First-principles data

Compound	Symmetry	Case	measured	Method	Remark	Largest spin moment on one atom [μB]
Ba3Tm2O5Cl2	I4/mmm	-	-	DFT (r2SCAN)	-	1.919
Ni2SnO4	Fd-3m	-	-	TM	doubtful: the cell isn't fully relaxed	1.570
β-bismuth ferrite(001) surface	-	8.1 Å film	-	hybrid DFT (HSE06)	not the ground state	3.922
monoclinic HfRuCo₂B	P2/m	-	-	DFT (r2SCAN)	-	0.687
tetragonal plutonium oxybromide	P4/nmm	-	-	HSEsol	-	4.330
monoclinic FeC₆N₆H₈O₂	C2/m	-	-	DFT (r2SCAN)	-	3.674
monoclinic FeBi₂HfO₆(010) surface	P2₁/c	6.0 Å film	-	AM05	-	3.776
ilmenite-type nickel(II) titanate	-	-	ordered moment = 2.3 μB (for Ni, neutron diffraction)	optPBE-vdW	not the ground state	1.518
orthorhombic Sc₂CrSbO₈	Cmmm	-	-	DFT (r2SCAN)	-	1.058
cubic neodymium nitride	Fm3̄m	-	ordered moment = 2.69 μB (for Nd, powder neutron diffraction)	HSEsol	-	2.859
triclinic Cu₃Nb₂O₈	P1̄	vanadium on the niobium site, 1 in 4	-	DFT (PBEsol)	not the ground state	0.538
trigonal InGa₂Al₃P₆	P3m1	neutral missing gallium atom (v_Ga) (site 2 of 2), 48-atom cell	-	WC	-	0.208